Computed values

AlP [P42/mnm], -1.5% biaxial strain in the (100) plane; r²SCAN+D3(BJ)-ATM; atomic volume 21 Å^3/atom
ScAlO3 [R3c]; vdW-DF3-opt2; atomic volume 10 Å^3/atom [experiment: ScAlO3 (Pnma): volume 9.30 Å³/atom (283 K, diffraction)]